According to HSE06 hybrid DFT, trigonal Ta3NbW2C3 (No. 156) has a volume of 13.3 Å³ per atom.
At the DFT (PBEsol) level, tetragonal Hf2MnPt9 (No. 123) (NSP calculation) shows a volume of 15.3 Å³ per atom.
At the DFT (PBEsol) level, monoclinic TaNb2Mo3 (No. 10) shows a volume of 16.3 Å³ per atom.
At the r2SCAN meta-GGA level, trigonal SrScAg2Ga2 (No. 164) shows a volume of 22.2 Å³ per atom.
According to SevenNet-0+D3(BJ) (machine-learned potential), triclinic Hf2PdS6 (No. 2) (remark: doubtful: it relaxed to a cell whose proportions differ from the given one's by over 8%) has a volume of 18.8 Å³ per atom.
At the PET-OMAD-S (machine-learned potential) level, tetragonal Ca4Cu8SiGeAs6 (No. 121) shows a volume of 16.9 Å³ per atom.
According to MEAM (force field), hexagonal Co3Ni (No. 187) ((0001)-plane biaxial strain: +0.5%) has a volume of 11.1 Å³ per atom.
According to HSE06+D3, 3R-indium monoselenide ((10-10)-plane biaxial strain: +2.4%) has a volume of 31.3 Å³ per atom.
According to DFT-LDA, cubic BaTiIrGa (No. 216) has a volume of 18.5 Å³ per atom.
According to DFT (PBEsol), Y3AlO6 (Cmc21) (at 9 GPa) has a volume of 12.2 Å³ per atom.
At the DFT (PBEsol) level, La2TaNbO8 (C2) shows a volume of 13.5 Å³ per atom.
According to r2SCAN meta-GGA, monoclinic Hf2N2O (No. 12) ((001)-plane biaxial strain: -2%) has a volume of 11.4 Å³ per atom.
According to SevenNet-l3i5 (machine-learned potential), tetragonal SrCrO2 (No. 123) ((100)-plane biaxial strain: +2%) has a volume of 14.8 Å³ per atom.
At the HSE06+D3 level, CFN (Imm2) shows a volume of 17.1 Å³ per atom.
At the DFT (PBEsol) level, tetragonal Ca2Ti2O5 (No. 123) shows a volume of 11.9 Å³ per atom.
According to optB88-vdW, cubic Mg6SnSiNF (No. 216) (-0.8% [111] uniaxial strain) has a volume of 17.0 Å³ per atom.
According to MACE-MPA-0 (machine-learned potential), rhombohedral Mg7CuO8 (No. 166) (external pressure of 10 GPa) has a volume of 9.1 Å³ per atom.
Experimentally, Ti (P63/mmc) has a volume of 17.66 Å³/atom (diffraction). At the DFT (PBEsol) level, rhombohedral titanium (Ti) (No. 166) shows a volume of 16.7 Å³ per atom.
According to r2SCAN meta-GGA, tetragonal Ti2RuSi2 (No. 127) (-2.4% [100] uniaxial strain) has a volume of 14.4 Å³ per atom.
At the r2SCAN+D3(BJ) level, trigonal Pt5S3Se6Te (No. 156) ((0001)-plane biaxial strain: +0.75%) shows a volume of 20.4 Å³ per atom.
At the PET-OMat-S+D3(BJ) (machine-learned potential) level, triclinic W2MoSe3STe2 (No. 1) (Cm atomic arrangement with 17% mixed pairs) shows a volume of 21.2 Å³ per atom.
According to PET-OMat-S (machine-learned potential), tetragonal Ba4CuAgAu2O8 (No. 139) (external pressure of 2.5 GPa) has a volume of 17.8 Å³ per atom.
At the r2SCAN meta-GGA level, trigonal CdMg7S6Se2 (No. 156) ((0001)-plane biaxial strain: +1%) shows a volume of 24.1 Å³ per atom.
At the r2SCAN meta-GGA level, tetragonal YSc4Ir5 (No. 123) shows a volume of 17.3 Å³ per atom.
According to GFN1-xTB (tight binding), monoclinic C3Si7 (No. 8) ((001)-plane biaxial strain: +1.6%) has a volume of 15.2 Å³ per atom.
At the DFT (PBEsol) level, monoclinic In2Al2BP5 (No. 8) ((010)-plane biaxial strain: -2.4%) shows a volume of 19.5 Å³ per atom.
In experiments on unstrained Li2BaSiO4 (P63cm), the volume is 12.55 Å³/atom (298 K, diffraction). At the r2SCAN meta-GGA level, tetragonal lithium barium orthosilicate (Li2BaSiO4) (No. 121) ((100)-plane biaxial strain: -1%) shows a volume of 12.2 Å³ per atom.
At the DFT (PBEsol) level, Y5ScSb6 (C2/m) (-0.75% biaxial strain in the (001) plane) shows a volume of 27.8 Å³ per atom.
At the PET-OMat-S (machine-learned potential) level, La2RhPt3Sn4 (P-4m2) (at 2 GPa) shows a volume of 22.4 Å³ per atom.
According to r2SCAN meta-GGA, cubic CaLi (No. 221) has a volume of 32.1 Å³ per atom.
When unstrained CuNbO3 (C2/m) is measured, the volume is 13.54 Å³/atom (diffraction). According to MACE-MPA-0 (machine-learned potential), CuNbO3 (P21/c) (+0.8% biaxial strain in the (100) plane) has a volume of 11.7 Å³ per atom.
Experimentally, unstrained Ga (Cmcm) has a volume of 18.68 Å³/atom (257 K, diffraction). According to DFT (PBEsol), Ga (R-3m) (-1.5% biaxial strain in the (0001) plane) has a volume of 21.5 Å³ per atom.